Experiment gives unstrained Mg2GeO4 (Fd-3m) a volume of 10.01 Å³/atom (diffraction). Within r2SCAN meta-GGA, Mg2GeO4 (P-3m1) (-0.8% uniaxial strain along [11-20]) is found to have a volume of 11 Å³ per atom.

NaSnP (P63mc) was studied in DFT (PBE), where its volume equals 26 Å³ per atom.

CdHg$_{3}$Zn$_{2}$Te$_{6}$ (P3m1) was studied in SevenNet-l3i5 (machine-learned potential), where its volume equals 34 Å³ per atom.

When LuIn3 (Pm-3m) is measured, the volume is 23.59 Å³/atom (diffraction). Within r2SCAN meta-GGA, LuIn$_{3}$ (Pm$\bar{3}$m) is found to have a volume of 24 Å³ per atom.

Within DFT (PBEsol), LiLa$_{2}$FeO$_{6}$ (R$\bar{3}$) (+2.4% (0001) biaxial strain) is found to have a volume of 11 Å³ per atom.

MgCdZnO3 (P21) (-1.5% biaxial strain in the (001) plane) was studied in MACE-MPA-0+D3(BJ) (machine-learned potential), where its volume equals 13 Å³ per atom.

B2 MgSc (Pm$\bar{3}$m) was studied in LAK, where its volume equals 24 Å³ per atom.

Within WC, HfNiSi$_{2}$ (Pmn2$_{1}$) is found to have a volume of 14 Å³ per atom.

MgLa$_{6}$Zn (P4/mmm) was studied in r2SCAN meta-GGA, where its volume equals 32 Å³ per atom.

Within EAM (force field), CoAgAl (P3m1) is found to have a volume of 15 Å³ per atom.

Within DFT (PBE), ZrSiC$_{2}$ (P6$_{3}$mc) is found to have a volume of 13 Å³ per atom.

LiHgB$_{2}$Si$_{2}$ (P$\bar{3}$m1) (P = 3 GPa) was studied in PET-OMAD-S (machine-learned potential), where its volume equals 14 Å³ per atom.

Within DFT (PBE), Nd$_{7}$Mn$_{4}$InSi$_{12}$ (P4/m) is found to have a volume of 20 Å³ per atom.

Ti$_{3}$NiSi$_{4}$ (Pm) (+2% (001) biaxial strain) was studied in r2SCAN meta-GGA, where its volume equals 14 Å³ per atom.

Within SevenNet-0 (machine-learned potential), B$_{2}$NSb (P3m1) (-1% (0001) biaxial strain) (remark: doubtful: it relaxed to a cell whose proportions differ from the given one's by over 8%) is found to have a volume of 11 Å³ per atom.

As measured, unstrained PbZrO3 (Amm2) has a volume of 14.36 Å³/atom (diffraction). PbZrO3 (Amm2) (-1.6% biaxial strain in the (010) plane) was studied in PET-OMat-S (machine-learned potential), where its volume equals 15 Å³ per atom.